First-principles data

Q: What does PBE+D3 give for BiSbTeSe₂ (#160)?
A: The εs is 82.
Measurements on BiSbTeSe2 (alloy, R-3m) find a static permittivity of 200 (in the basal plane, Drude-Lorentz fit of far-infrared reflectivity).

Q: What does PBE0 give for chalcopyrite CdSiAs2 (I-42d)?
A: The εs is 12.

Q: What does PBE give for olivine lithium magnesium phosphate?
A: The εs is 8.
Experiment gives it a static permittivity of 6.4 (ceramic, sintered at 950 °C).

Q: What does r²SCAN+D4 give for BaTi5O11 (P21/c)?
A: The εs is 47.
In experiments on BaTi5O11 (P21/c), the static permittivity is 42 (monoclinic, ceramic, microwave frequency).

Q: What does r²SCAN+D3 give for indium(III) telluride (#44)?
A: The εs is 13.
Experiment gives In2Te3 (α, F-43m) a static permittivity of 16.

Task: estimate the PBE result for alpha-tin monosulfide (#62).
Answer: εs 30
Experiment gives it a static permittivity of 32 (orthorhombic, distorted NaCl).

Q: What does PBE0 give for body-centered tetragonal niobium dioxide (#88)?
A: The εs is 24.
When it is measured, the static permittivity is 28 (low-temperature phase (distorted rutile), in the basal plane, 298 K, IR reflectance oscillator fit).

Q: What does PBEsol give for rock-salt potassium chloride (#225)?
A: The εs is 5.
Experimentally, it has a static permittivity of 4.7 (298 K).

Task: estimate the RPBE result for cobalt(II) bromide (#164).
Answer: εs 7

Q: What does HSE06 give for hexagonal lithium iodate?
A: The εs is 7.
In experiments on it, the static permittivity is 6.6 (for longitudinal-wave transducer element).

Task: estimate the r²SCAN+D3 result for Ca2AlNbO6 (P21/c).
Answer: εs 22
When it is measured, the static permittivity is 30 (dielectric resonator).

Task: estimate the r²SCAN+rVV10 result for fergusonite samarium niobate.
Answer: εs 20
Experimentally, it has a static permittivity of 18.8 (ceramic, microwave frequency (GHz)).

Task: estimate the r2SCAN result for tetragonal barium tungstate.
Answer: εs 9
In the lab, it shows a static permittivity of 8.2 (ceramic, microwave).

Q: What does r2SCAN give for chalcopyrite silver gallium sulfide (#122)?
A: The εs is 9.
Experiment gives it a static permittivity of 8.41 (average over crystal directions).

Q: What does HSE06+D3 give for rynersonite (calcium metatantalate)?
A: The εs is 35.
When CaTa2O6 (phase not stated) is measured, the static permittivity is 21.2 (ceramic, sintered at 1600 C).

Q: What does HSE06 give for hexagonal perovskite Ba₅Nb₄O₁₅?
A: The εs is 104.
When it is measured, the static permittivity is 39 (ceramic, at microwave frequency).

Q: What does revPBE give for rock-salt silver bromide?
A: The εs is 24.
In experiments on it, the static permittivity is 12.2 (293 K).

Task: estimate the HSEsol result for brucite magnesium hydroxide.
Answer: εs 7
Experiment gives it a static permittivity of 8.9 (brucite).

Task: estimate the r²SCAN+rVV10 result for wurtzite BeO (P63mc).
Answer: εs 7
As measured, it has a static permittivity of 7.

Task: estimate the r2SCAN result for beryllium telluride (#216).
Answer: εs 8

Task: estimate the HSE06+D3 result for GdFeO3 (Pnma).
Answer: εs 25

Q: What does HSE06+D3 give for orthorhombic gadolinium scandate?
A: The εs is 23.
Measurements on GdScO3 (Pnma) find a static permittivity of 23.8 (capacitance at room temperature).

Task: estimate the HSE06+D3 result for rutile (titanium dioxide).
Answer: εs 182
In experiments on TiO2 (P42/mnm), the static permittivity is 85 (rutile, microwave substrate).

Q: What does revPBE give for monazite lanthanum phosphate?
A: The εs is 15.
As measured, it has a static permittivity of 11.1 (ceramic, microwave frequency).